DFT results

HSEsol+SOC run on C2H6Hg2O6S2 (C2/c, monoclinic), under 6 GPa pressure finished: theoretical band gap = 4.08 eV
HSE06 run on cerium oxytelluride (I4/mmm, tetragonal) (remark: doubtful) finished: theoretical band gap = 1.85 eV [experimental value: optical gap = 2.1 eV (roughly, at an unstated temperature, from a diffuse-reflectance Tauc plot, on a powder)]
HSE06@PBE run on zinc silicate-II, -2% axial strain in the [001] direction finished: theoretical band gap = 4.69 eV [experimental value: unstrained Zn2SiO4 (willemite, R-3): band gap = 5.4 eV]
HSE06 run on Sc3Sb2Se (Immm, orthorhombic) finished: theoretical band gap = 0.00 eV
DSH run on C4Br4S3 (P-1, triclinic), +1.5% biaxial strain parallel to (010) finished: theoretical band gap = 4.09 eV
SOGGA11 run on C8H6Se2 (P21/c, monoclinic), using the C8H6S2 cell parameters finished: theoretical band gap = 2.40 eV
GW (G0W0@r2SCAN) run on Na2H4InO4Br (P4/nmm, tetragonal), using the Na2H4InO4Cl cell parameters finished: theoretical band gap = 6.12 eV
HSE06 run on Pb3Mg3S2Se4 (Cm) finished: theoretical band gap = 1.82 eV
HSE06 run on Au2SnSb (gold tin antimonide) (P4/mmm, tetragonal) finished: theoretical band gap = 0.00 eV
WC run on ordered GaP0.25As0.25Sb0.5 (Amm2, orthorhombic), under 0.5 GPa pressure finished: theoretical band gap = 0.00 eV
r2SCAN run on Mo2FeGaN (molybdenum iron gallium nitride) (P4/mmm, tetragonal) finished: theoretical band gap = 0.00 eV
HLE16 run on Cs-Sr-Bi compound CsSrBi (P4/nmm, tetragonal), under 1 GPa pressure finished: theoretical band gap = 1.83 eV
HSE06+D3(BJ) run on C9H8INO2S (P-1, triclinic), under 1.5 GPa pressure finished: theoretical band gap = 3.50 eV
HISS run on BeMg3S2Te2 (R3m) finished: theoretical band gap = 2.75 eV
GLLB-SC run on LiAg2TaSe4 (I-4), -1.5% uniaxial strain along [100] finished: theoretical band gap = 1.96 eV
r2SCAN-L run on InGa3PNAs2 (Pmm2, orthorhombic) (remark: doubtful: the gap is so narrow that the bands may be crossed or inverted) finished: theoretical band gap = 0.03 eV
LDA run on Mg2RhCuO6 (magnesium rhodium copper oxide) (R3, rhombohedral) finished: theoretical band gap = 0.00 eV
HSE06 run on palmierite-type barium orthovanadate, -2% biaxial strain parallel to (0001) finished: theoretical band gap = 5.50 eV [experimental value: unstrained Ba3V2O8 (rhombohedral, R-3m): optical gap = 4.0 eV (fundamental absorption boundary, optical absorption)]
rMGGAC run on Ga3AlN3P (R3m, rhombohedral), under biaxial strain of -1.5% in the (0001) plane, other dimensions fixed finished: theoretical band gap = 0.56 eV
mTASK run on AgCdGaTe3 (Cm), Cm order with 57% unlike pairs finished: theoretical band gap = 0.77 eV
rVV10 run on CH4N2O (P21/c, monoclinic) finished: theoretical band gap = 4.39 eV
WC run on ordered Ta2.75Nb0.25Cr (Pm-3m, cubic), +2% axial strain in the [111] direction finished: theoretical band gap = 0.00 eV
LDA run on ordered Sn2CdS1.5Te1.5 (Pm, monoclinic) finished: theoretical band gap = 0.00 eV
sX-LDA run on chalcopyrite copper aluminum disulfide (I-42d, tetragonal), +2.25% shear, axes [100] and [001] finished: theoretical band gap = 3.24 eV [experimental value: unstrained CuAlS2 (chalcopyrite, I-42d): band gap = 3.5 eV (298 K)]